DFT results

r2SCAN meta-GGA run on B3NP2 (Imm2) finished: length of lattice vector a = 3.009 Å, b lattice parameter = 9.035 Å, unit-cell parameter c = 4.244 Å
DFT (PBEsol) run on K6MnSe4 (P6_3mc) finished: length of lattice vector a = 10.14 Å, unit-cell parameter c = 7.870 Å [lab value: a = 10.263, c = 7.885 Å (diffraction)]
r2SCAN meta-GGA run on zircon-type ScPO4 (I41/amd) finished: length of lattice vector a = 6.592 Å, unit-cell parameter c = 5.803 Å [lab value: a = 6.573, c = 5.792 Å (powder X-ray diffraction)]
r2SCAN meta-GGA run on ordered Si0.5Ge2.5N4 (Pm) finished: length of lattice vector a = 7.965 Å, b lattice parameter = 3.052 Å, unit-cell parameter c = 7.980 Å, conventional unit-cell parameter β = 119.9 °
r2SCAN meta-GGA run on FeB-type TiSi (Pnma) finished: length of lattice vector a = 6.509 Å, b lattice parameter = 3.634 Å, unit-cell parameter c = 4.991 Å, volumetric mass density = 4.273 g/cm^3, average distance from each atom to its closest neighbor = 2.477 Å, minimum interatomic distance = 2.390 Å [lab value: a = 6.55, b = 3.64, c = 4.99 Å (published cell of synthetic TiSi, on the paper's own axes), density 4.21 g/cm³ (X-ray)]
DFT (PBE) run on MgCd2Zn3O6 (P3m1) finished: length of lattice vector a = 3.389 Å, unit-cell parameter c = 16.68 Å
r2SCAN meta-GGA run on TiHf2NbC4 (P-1) finished: length of lattice vector a = 3.200 Å, b lattice parameter = 5.540 Å, unit-cell parameter c = 5.543 Å
DFT (PBE) run on ordered Hf0.5Ti0.5N (P4/mmm) finished: length of lattice vector a = 3.126 Å, unit-cell parameter c = 4.406 Å, volumetric mass density = 9.811 g/cm^3, average distance from each atom to its closest neighbor = 2.203 Å, minimum interatomic distance = 2.203 Å
DFT (PBEsol) run on zinc-blende BeSe finished: length of lattice vector a = 5.135 Å, volumetric mass density = 4.317 g/cm^3, average distance from each atom to its closest neighbor = 2.223 Å, mean nearest-neighbour (NN) distance of selenium for a coordination number of 4 = 2.223 Å [lab value: a = 5.137 Å, density 4.315 g/cm³ (sphalerite)]
r2SCAN meta-GGA run on Cd4Hg2SSe5 (P3m1), Cl substituting for Se (site 5 of 5), 1 in 15 finished: length of lattice vector a = 4.347 Å, unit-cell parameter c = 21.25 Å, average bond length at the dopant site (4 nearest neighbors) = 2.909 Å, change in cell volume per atom = 1.296 %
DFT (PBEsol) run on Pb2Mg3As2O2 (I4/mmm) finished: length of lattice vector a = 4.189 Å, unit-cell parameter c = 18.72 Å
DFT (PBEsol) run on Sr2TiNbO6 (P4/mmm) finished: length of lattice vector a = 3.963 Å, unit-cell parameter c = 7.919 Å, volumetric mass density = 5.502 g/cm^3, average distance from each atom to its closest neighbor = 2.123 Å, mean nearest-neighbour (NN) distance of niobium for a coordination number of 6 = 1.985 Å
DFT (PBEsol) run on InTaS2Se2 (P2_1/c), substitutional arsenic on the sulfur site, 12.5% As-doped finished: length of lattice vector a = 6.290 Å, b lattice parameter = 6.398 Å, unit-cell parameter c = 6.409 Å, average bond length at the dopant site (3 nearest neighbors) = 2.581 Å, change in cell volume per atom = 1.312 %
PBE+D3(BJ) run on ordered MoS0.5Se1.5 (P3m1), substitutional nitrogen on the sulfur site, sublattice concentration 1/4 finished: length of lattice vector a = 3.232 Å, unit-cell parameter c = 12.52 Å, average bond length at the dopant site (3 nearest neighbors) = 2.004 Å, change in cell volume per atom = -1.202 %
PBE+D3(BJ) run on Mo2Se3Te (P-3m1) finished: length of lattice vector a = 3.331 Å, unit-cell parameter c = 25.96 Å
DFT (PBEsol) run on ordered Mg0.75Zn0.25O (Pm-3m), substitutional silver on the zinc site, sublattice concentration 1/4 finished: length of lattice vector a = 4.261 Å, average bond length at the dopant site (6 nearest neighbors) = 2.253 Å, change in cell volume per atom = 2.348 %
DFT (PBEsol) run on MnTe (P-3m1), substitutional iron on the manganese site, sublattice concentration 1/18 finished: length of lattice vector a = 3.982 Å, unit-cell parameter c = 6.179 Å, average bond length at the dopant site (8 nearest neighbors) = 2.816 Å, change in cell volume per atom = -1.194 %
DFT (PBEsol) run on KLaTi2O6 (I-42m) finished: length of lattice vector a = 5.463 Å, unit-cell parameter c = 7.843 Å, volumetric mass density = 5.246 g/cm^3, average distance from each atom to its closest neighbor = 2.078 Å, minimum interatomic distance = 1.954 Å
DFT (PBEsol) run on ordered Ge0.5Sn0.5O2 (Cmmm), substitutional phosphorus on the oxygen site (next to 2 Ge and 1 Sn), sublattice concentration 1/16 finished: length of lattice vector a = 6.496 Å, b lattice parameter = 6.819 Å, unit-cell parameter c = 3.124 Å, average bond length at the dopant site (3 nearest neighbors) = 2.300 Å, change in cell volume per atom = 6.824 %
DFT (PBEsol) run on ordered W0.25Mo0.75N (P-6m2), substitutional sulfur on the nitrogen site (next to 3 Mo and 3 W), 6.25% S-doped finished: length of lattice vector a = 2.863 Å, unit-cell parameter c = 11.45 Å, average bond length at the dopant site (6 nearest neighbors) = 2.301 Å, change in cell volume per atom = 2.772 %
r2SCAN meta-GGA run on LaPt3Ga2 (P6/mmm), substitutional aluminum on the gallium site, 8.33% Al-doped finished: length of lattice vector a = 5.625 Å, unit-cell parameter c = 4.003 Å, average bond length at the dopant site (6 nearest neighbors) = 2.556 Å, change in cell volume per atom = -0.121 %
DFT (PBEsol) run on CoP (Pnma) finished: length of lattice vector a = 5.002 Å, b lattice parameter = 3.232 Å, unit-cell parameter c = 5.471 Å, volumetric mass density = 6.752 g/cm^3, average distance from each atom to its closest neighbor = 2.180 Å, minimum interatomic distance = 2.180 Å [lab value: a = 5.076, b = 3.281, c = 5.599 Å (diffraction, on the paper's own axes), density 6.24 g/cm³ (MnP type)]
DFT (PBE) run on Si2CGe (R3m), Al substituting for Si (3-fold site), under +0.5% of biaxial strain in the (0001) plane (on the ordered crystal's own axes), 12.5% Al finished: length of lattice vector a = 3.476 Å, unit-cell parameter c = 18.11 Å, average bond length at the dopant site (3 nearest neighbors) = 2.140 Å, change in cell volume per atom = 1.197 %
r2SCAN meta-GGA run on ordered Zr0.25Ti0.75Si2 (Amm2), substitutional aluminum on the silicon site (next to 2 Si, 4 Ti and 2 Zr), sublattice concentration 1/24 finished: length of lattice vector a = 7.210 Å, b lattice parameter = 3.582 Å, unit-cell parameter c = 13.84 Å, average bond length at the dopant site (8 nearest neighbors) = 2.688 Å, change in cell volume per atom = 0.250 %